First-principles data

Crystal & Symmetry & expt. & Method & Remark & top zone-centre optical mode [cm^-1] \\
\hline
rhombohedral CdZnAsI & R3m & - & PBE+D3(BJ) & without LO-TO splitting & 257 \\
zinc-blende CdTe & F-43m & highest zone-centre phonon 141 cm⁻¹ (Raman scattering) & Stillinger-Weber (force field) & without LO-TO splitting & 204 \\
TiTaRu2 & Fm-3m & - & PBE & without LO-TO splitting & 212 \\
trigonal Hf2Nb & P-3m1 & - & PET-OMat-S (machine-learned potential) & without LO-TO splitting & 189 \\
Li6BiAs & P4/mmm & - & PBEsol & without LO-TO splitting & 410 \\
MgInAlO4 & Imma & - & SevenNet-0+D3(BJ) (machine-learned potential) & without LO-TO splitting & 642 \\
tetragonal RuIrCuAg & P4mm & - & PBEsol & without LO-TO splitting & 254 \\
B2 AgSc & Pm-3m & - & PBEsol & without LO-TO splitting & 167 \\